1. Ga3AlSbAs3 (space group Pm): DFT (PBEsol) average volume per atom 24.1 Å³/atom
2. Ag1 Co2 Mn1 N1 (space group P4/mmm): r²SCAN+rVV10 average volume per atom 11.5 Å³/atom
3. Cd1 Pb2 Se4 Sn1 (space group R3m): DFT (PBEsol) average volume per atom 26.3 Å³/atom
4. A15 Ta3Sn, under uniaxial strain of -1.5% in the [111] direction: PET-OMAD-S (machine-learned potential) average volume per atom 18.1 Å³/atom; vs lab value: unstrained Ta3Sn (Pm-3n): volume 18.36 Å³/atom (diffraction)
5. AlN (space group F-43m), +4.5% uniaxial strain along [001]: MS-B86bl average volume per atom 10.8 Å³/atom; vs lab value: unstrained AlN (P63mc): volume 10.43 Å³/atom (diffraction)
6. Co2 Fe3 Ni1 (space group P2/m): DFT (PBEsol) average volume per atom 11.0 Å³/atom
7. Co1 Ru5 Ta2 (space group I4/mmm), at 3 GPa: DFT (PBEsol) average volume per atom 13.8 Å³/atom
8. MgGeP2 (space group P-4m2), -1.5% uniaxial strain along [100]: r2SCAN meta-GGA average volume per atom 21.7 Å³/atom